Calculated properties

MgZn2-type GdRu2 was studied in PBE, where its lattice constant a equals 5.280 Å and its lattice constant c equals 8.984 Å. Experiment gives it a = 5.271, c = 8.904 Å (MgZn2 type).

Co2TiSi (Fm-3m) was studied in HSE06, where its formation energy equals -0.7 eV per atom. When it is measured, the formation enthalpy is -245.6 kJ/mol (powder, 298 K, high-temperature direct synthesis calorimetry).

Within revTPSS, rock-salt UO is found to have a formation energy of -2.3 eV per atom.

Within DD-r2SCANH, rock-salt PbSe (Fm-3m) (on the r2SCAN+rVV10 structure) is found to have a calculated least direct gap of 0.80 eV. Measurements on PbSe (Fm-3m) find a smallest direct gap of 0.29 eV (rocksalt, 300 K, direct).

Cd1 Cs2 Ge3 S8 (P212121) was studied in PBE, where its volume equals 32 Å³ per atom. Measurements on it find a volume of 28.32 Å³/atom (293 K, diffraction).

Within OFR2, rutile-type MgH2 is found to have a calculated band gap of 4.1 eV.

trigonal Li2ZrF6 was studied in revPBE (remark: the highest polar mode's), where its TO phonon at Γ equals 458 cm⁻¹.

pseudobrookite MgTi2O5 was studied in PBEsol, where its lattice constant b equals 9.710 Å and its lattice constant c equals 9.999 Å. When it is measured, a = 3.745, b = 9.749, c = 9.991 Å (powder XRD, on the paper's own axes).

Bi2CdS4 (C2/m) was studied in rVV10, where its calculated least direct gap equals 1.34 eV.

Within PBEsol, rock-salt SrO (Fm-3m) is found to have a volume of 17 Å³ per atom. As measured, it has a volume of 17.18 Å³/atom (diffraction).

Within revTPSS, garnet-type Co3Al2Si3O12 (remark: in its own antiferromagnetic order) is found to have a net magnetic moment of 0.0 μB per atom.

alpha-P4S3 was studied in HSE06+D3, where its calculated least direct gap equals 3.23 eV.

tetragonal AgGaS2 was studied in BLYP (remark: the highest polar mode's), where its TO phonon at Γ equals 308 cm⁻¹.

Tl4Nb2S11 (thallium niobium sulfide) (P-1) was studied in HSE06, where its formation energy equals -0.6 eV per atom.

Within BLYP, ZnAl2O4 spinel (Fd-3m) (remark: of the electrons alone, at long wavelengths) is found to have a refractive index of 1.85 and a birefringence of 0.000. As measured, it has a refractive index of 1.805 (gahnite (spinel), at 589 nm, natural mineral).

cubic Lu2O3 was studied in r²SCAN, where its isotropic shear modulus equals 74.8 GPa, its isotropic Young's modulus equals 195 GPa, its isotropic Poisson's ratio equals 0.301, its elastic constant C11 equals 248 GPa, its elastic constant C12 equals 121 GPa and its elastic constant C13 equals 121 GPa. Experimentally, Lu2O3 (Ia-3) has a shear modulus of 69.31 GPa (Mn2O3 type, polycrystal, 293 K, 96% dense, resonance), a Young's modulus of 178 GPa (ceramic) and a Poisson's ratio of 0.287 (293 K).

Ga1 S9 Sb1 Tb4 (Aea2) was studied in HSE06, where its volume equals 22 Å³ per atom. Experiment gives it a volume of 21.94 Å³/atom (293 K, diffraction).

Within CAM-B3LYP, Br1 La1 O1 (P4/nmm) (at the r2SCAN geometry) is found to have a calculated least direct gap of 8.38 eV. As measured, it has an optical gap of 5.35 eV (powder, diffuse reflectance edge).

Li2 O3 Si1 (Cmc21) (at the r2SCAN geometry) was studied in r2SCAN with independent particles and HSE06's gap, where absorption reaches 1 per μm (remark: by direct transitions alone, 0.64 eV above the indirect gap), where its calculated optical gap equals 7.82 eV.

Within optB86b-vdW, MnPt intermetallic (P4/mmm) is found to have a lattice constant a of 2.785 Å and a lattice constant c of 3.690 Å. In the lab, it shows a = 2.827 Å (β1, primitive tetragonal, 50 at.% Pt, c/a = 1.298, X-ray diffraction).

Within r2SCAN+rVV10, B2 Ca1 O8 Si2 (Pnma) is found to have a formation energy of -3.0 eV per atom.

Within r2SCAN+D3, BaNd2ZnO5 (barium neodymium zinc oxide) (I4/mcm) is found to have a lattice constant a of 6.747 Å and a lattice constant c of 11.520 Å. In the lab, it shows a = 6.775, c = 11.548 Å (diffraction).

Within rVV10, galaxite (MnAl2O4) (remark: in its own antiferromagnetic order) is found to have a net magnetic moment of 0.0 μB per atom.

Ta2AlC MAX phase was studied in revPBE+D3, where its bulk modulus equals 214 GPa. Measurements on it find a bulk modulus of 251 GPa (MAX phase).

Within r²SCAN, Ce1 K2 O8 P2 (I41/amd) is found to have a cohesive energy of 5.48 eV per atom.

Within PBEsol, spinel CdCr2S4 (Fd-3m) is found to have an electronic permittivity of 11.0. In experiments on CdCr2S4 (Fd-3m), the electronic permittivity is 7 (normal cubic spinel, single crystal, 300 K, far-infrared reflectivity fit).

CoSb3 (cobalt antimonide) (Im-3) was studied in LAK, where its calculated least direct gap equals 0.38 eV. In experiments on it, the band gap is 0.23 eV (skutterudite).

Within PBE0, RbPb2Br5 (rubidium lead bromide) (I4/mcm) is found to have a calculated least direct gap of 4.84 eV. In the lab, RbPb2Br5 (I4/mcm) shows an optical gap of 3.42 eV (polarized optical absorption edge).

ErPdSb (erbium palladium antimonide) (F-43m) was studied in PBE0, where its elastic constant C33 equals 158 GPa, its elastic constant C44 equals 56.6 GPa and its elastic constant C66 equals 56.6 GPa.

Within revPBE+D3, U3Si (I4/mcm) is found to have a lattice constant a of 5.867 Å and a lattice constant c of 8.388 Å. In experiments on it, a = 6.029, c = 8.696 Å (tI16).

B1 CaSe was studied in PBE0 (remark: without LO-TO splitting), where its highest zone-center phonon frequency equals 177 cm⁻¹. When it is measured, the highest zone-centre phonon is 168 cm⁻¹ (single crystal, infrared reflection).

PtSe2 (P-3m1) was studied in r²SCAN, where its formation energy equals -0.5 eV per atom.